r²SCAN0 predicts that SrSiO3 (Pm-3m) (-1.5% biaxial strain in the (001) plane) has a calculated VBM–CBM gap of 6.52 eV. r2SCAN gives Hf₂Ir₂Co₂InGa (P-4m2, tetragonal) a reflectivity at 589 nm of 44.33 %, a real refractive index (589 nm) of 4.468, an extinction coefficient at 589 nm of 1.485, a real refractive index (193 nm) of 1.764 and an extinction coefficient at 193 nm of 2.477. SevenNet-0 (machine-learned potential) predicts that YPO₄ (I4₁/amd, tetragonal) has a wavenumber of the lowest-lying optical phonon at the Brillouin zone centre (negative if imaginary) of -605.3 cm-1. PBEsol predicts that ZrGe₄SiN₈ (I-4, tetragonal) (remark: doubtful: the cell is unstable against strain in DFT) has a C11 of 111.5 GPa, a C12 of 297.5 GPa, a C13 of 147.4 GPa, a C33 of 221.1 GPa and a C44 of 91.65 GPa. LAK predicts that TiCo₅ (F-43m, cubic) (remark: doubtful: it includes the strain energy of another functional's geometry) has a formation energy from the elements of -0.06 eV/atom. PBEsol gives Ni₃Cu₂Zn₃ (Immm, orthorhombic) ((001) biaxial strain, ε = +3%) a DOS near E_F (about ±0.2 eV) of 0.410 states/eV per atom, an E_strain of 19.70 meV/atom and a half-trace of the in-plane stress tensor (compression negative) of 8.563 GPa. HSE06+D3 predicts that C₇H₅NO₅ (P-1, triclinic) ((001) biaxial strain, ε = -0.75%) has an a-axis length of 5.039 Å, a b of 8.747 Å, a c-axis length of 9.333 Å, a D_calc of 1.718 g/cm³, a mean NN distance of 1.151 Å and a shortest H–neighbor distance in the first coordination shell of 0.986 Å. When C7H5NO5 (P-1) is measured, a = 5.125, b = 8.776, c = 9.267 Å (single crystal, 120 K, single-crystal diffraction, on the paper's own axes). EAM (force field) predicts that PtNi₅ (P-62m, hexagonal) has a wavenumber of the lowest-lying optical phonon at the Brillouin zone centre (negative if imaginary) of 120.2 cm-1. HSE06 gives MgLa₂Cu₃Al₄ (P-4m2, tetragonal) (remark: without LO-TO splitting) a highest phonon wavenumber at q = 0 (without LO–TO splitting) of 312 cm-1. r2SCAN predicts that Ta3Rh5 (Cmmm) has an a-axis length of 7.575 Å, a b of 8.128 Å, a c-axis length of 3.964 Å, a D_calc of 14.39 g/cm³, a mean NN distance of 2.675 Å and a shortest Ta–neighbor distance in the first coordination shell of 2.644 Å. LDA gives Sr₅Ag (P4/mmm, tetragonal) ((100) biaxial strain, ε = +1%) a cell volume per atom of 39.9 A^3/atom. HSE06 gives Mg₄SSe₂Te (I-42m, tetragonal) a calculated lowest direct bandgap of 3.377 eV. r2SCAN gives Au6CuAl2 (C2/m) (+1.2% biaxial strain in the (001) plane) an a-axis length of 10.35 Å, a b of 4.778 Å, a D_calc of 14.53 g/cm³, a mean NN distance of 2.615 Å, a shortest Al–neighbor distance in the first coordination shell of 2.568 Å and a maximum first-shell Al–neighbour separation r_max of 3.232 Å. PBEsol+DMFT predicts that Re₃Pt₁₂Co (P4/mmm, tetragonal) has a largest long-lived d-shell local moment in the paramagnetic state of 1.794 μ_B and a maximum short-time (τ = 0) d-shell moment of 1.927 μ_B. r2SCAN predicts that In₃Ga₄AlAs₈ (Pm, monoclinic) ((010) biaxial strain, ε = +1%) has a maximum first-shell In–neighbour separation r_max of 2.657 Å and an out-of-plane strain normal to (010) of -0.597 %. r2SCAN predicts that ZrAl₆ (C2/m, monoclinic) has a cell volume per atom of 17.3 A^3/atom.